AlCo (space group Pm-3m), on the lattice of RuAl / PBE / calculated VBM–CBM gap: 0.00 eV [expt.: unstrained AlCo (Pm-3m): band gap = 0 eV (metallic, no gap)]
ordered W<sub>0.25</sub>Mo<sub>0.75</sub>Te<sub>2</sub> (space group Pmm2) / HSE06@PBE / calculated VBM–CBM gap: 1.12 eV
WMo2N3 (space group P-6m2) / PBE / calculated VBM–CBM gap: 0.00 eV
ReMo<sub>3</sub>S<sub>8</sub> (space group Pm) / LDA / calculated VBM–CBM gap: 0.00 eV
H<sub>4</sub>MnO<sub>2</sub>Cl<sub>2</sub> (space group C2/m) / PBEsol / calculated VBM–CBM gap: 1.87 eV
ordered KTa<sub>0.5</sub>Nb<sub>0.5</sub>O<sub>3</sub> (space group R3m), -2.25% biaxial strain in the (0001) plane / GW (G0W0@PBE) / calculated VBM–CBM gap: 3.37 eV [expt.: unstrained KTa0.5Nb0.5O3 (alloy): band gap = 3.6 eV]
NbMoCN (space group R3m) / PBE / calculated VBM–CBM gap: 0.00 eV
Hf<sub>2</sub>LaKO<sub>6</sub> (space group Amm2) / HSE06 / calculated VBM–CBM gap: 5.07 eV
zincblende ZnS, +1% biaxial strain in the (111) plane / GW (G0W0@PBE) / calculated VBM–CBM gap: 3.13 eV [expt.: unstrained ZnS (zincblende, F-43m): band gap = 3.54 eV (300 K, direct)]
ordered AlP<sub>0.5</sub>As<sub>0.5</sub> (space group R3m) / GW (G0W0@PBE) / calculated VBM–CBM gap: 2.05 eV
Co<sub>4</sub>NbMo (space group F-43m) / PBEsol / calculated VBM–CBM gap: 0.00 eV
GaSc2N3 (space group P-3m1) / PBEsol / calculated VBM–CBM gap: 0.75 eV
ZrSi<sub>2</sub>C<sub>3</sub> (space group P6<sub>3</sub>mc) / PBE / calculated VBM–CBM gap: 0.65 eV
type-VIII clathrate Si, at 1.5 GPa / GLLB-SC / calculated VBM–CBM gap: 2.24 eV [expt.: Si (phase not stated) at ambient pressure: band gap = 1.12 eV (298 K, indirect, bulk)]
ordered Sc<sub>0.75</sub>Ga<sub>0.25</sub>N (space group P4/mmm), on the lattice of Sc3InN4 / HSE06 / calculated VBM–CBM gap: 1.36 eV
PbHfGeSiO<sub>8</sub> (space group P2) / LDA / calculated VBM–CBM gap: 1.53 eV
In<sub>2</sub>GaBP<sub>4</sub> (space group Pm), +4.5% shear strain between [010] and [001] / r2SCAN+D4 / calculated VBM–CBM gap: 0.38 eV
wurtzite InN (space group P63mc), -3.6% biaxial strain in the (11-20) plane / LAK / calculated VBM–CBM gap: 0.46 eV [expt.: unstrained InN (P63mc): band gap = 0.7 eV (photoluminescence)]
rutile SnO<sub>2</sub>, -1% uniaxial strain along [001] / HSE06@PBE / calculated VBM–CBM gap: 2.79 eV [expt.: SnO2 (P42/mnm): band gap = 3.6 eV (n-type)]
ordered AlSb<sub>0.5</sub>As<sub>0.5</sub> (space group Pmn2<sub>1</sub>) / HSE06@PBE / calculated VBM–CBM gap: 1.38 eV
GaBAsSb (space group R3m), at 5 GPa / LDA / calculated VBM–CBM gap: 0.00 eV
In3GaAl2N6 (space group Cm) / PBEsol / calculated VBM–CBM gap: 0.77 eV
ordered WSe<sub>1.5</sub>Te<sub>0.5</sub> (space group P3m1), P3m1 order with 6% unlike pairs / rev-vdW-DF2 / calculated VBM–CBM gap: 0.82 eV
SrGeTeS<sub>6</sub> (space group P-31m) / SCAN / calculated VBM–CBM gap: 0.00 eV
Pt<sub>2</sub>SnSe<sub>3</sub>S<sub>3</sub>, two-dimensional (2D) nanosheet / HSEsol / calculated VBM–CBM gap: 0.71 eV
SnZrSr<sub>2</sub>O<sub>6</sub> (space group I4/m) / LDA / calculated VBM–CBM gap: 4.11 eV
Si3CGe2 (space group Cm), +2% biaxial strain in the (010) plane / WC / calculated VBM–CBM gap: 0.00 eV
GeO<sub>2</sub> (space group P1) / PW91 / calculated VBM–CBM gap: 3.43 eV [expt.: GeO2 (amorphous): optical gap = 5.63 eV]
ordered Mg<sub>0.5</sub>Zn<sub>0.5</sub>O (space group P3m1), +3% shear strain between [1-100] and [11-20] / LDA / calculated VBM–CBM gap: 1.61 eV [expt.: Mg0.5Zn0.5O (alloy, P63mc): band gap = 4.5 eV (film)]
Ga2PN (space group P-4m2), at 2 GPa / PBEsol / calculated VBM–CBM gap: 0.00 eV
Co<sub>2</sub>PdZrSi<sub>4</sub> (space group Pm), at 8 GPa / PBEsol / calculated VBM–CBM gap: 0.00 eV
SnSr<sub>3</sub>I<sub>8</sub> (space group P3m1) / HSE06@PBE / calculated VBM–CBM gap: 2.59 eV